DFT results

ordered Ga0.5Al0.5Te0.125Se0.875 (P3m1), +1% uniaxial strain along [11-20] by r²SCAN+D3(BJ) (remark: without LO-TO splitting) => top zone-centre optical mode 457 cm-1
Li3AgBr4 (I-42m) by DFT-r2SCAN (remark: without LO-TO splitting) => top zone-centre optical mode 343 cm-1
BiMoN3 (Cmcm), -1% biaxial strain in the (001) plane by DFT-HSE06 (remark: without LO-TO splitting) => top zone-centre optical mode 933 cm-1
ScCo4Zn (F-43m) by DFT-PBEsol (remark: without LO-TO splitting) => top zone-centre optical mode 379 cm-1
VPd (Pmma) by DFT-r2SCAN (remark: without LO-TO splitting) => top zone-centre optical mode 236 cm-1
Mg3Zn3SeTe5 (P3m1) by DFT-PBEsol (remark: without LO-TO splitting) => top zone-centre optical mode 314 cm-1
CaAuSb (P63mc), +2.4% uniaxial strain along [1-100], other dimensions held by DFT-PBEsol (remark: without LO-TO splitting) => top zone-centre optical mode 212 cm-1
CuMg3Zn2 (Amm2), on the lattice of AgMg3Zn2 by DFT-r2SCAN (remark: without LO-TO splitting) => top zone-centre optical mode 307 cm-1
BeHgZn2S4 (R3m), -1.5% uniaxial strain along [1-100] by DFT-PBEsol (remark: without LO-TO splitting) => top zone-centre optical mode 592 cm-1
AgGaSe2 (P42/m) by DFT-r2SCAN (remark: without LO-TO splitting) => top zone-centre optical mode 287 cm-1 [experiment: AgGaSe2 (I-42d): highest zone-centre phonon = 252.1 cm⁻¹ (polarised infrared spectroscopy)]
Mg3SnO (Pm-3m) by MACE-MPA-0 (machine-learned potential) (remark: without LO-TO splitting) => top zone-centre optical mode 360 cm-1
ordered Mg0.75Zn0.25S (I-42m), on the lattice of Mg3ZnSe4 by DFT-r2SCAN (remark: without LO-TO splitting) => top zone-centre optical mode 285 cm-1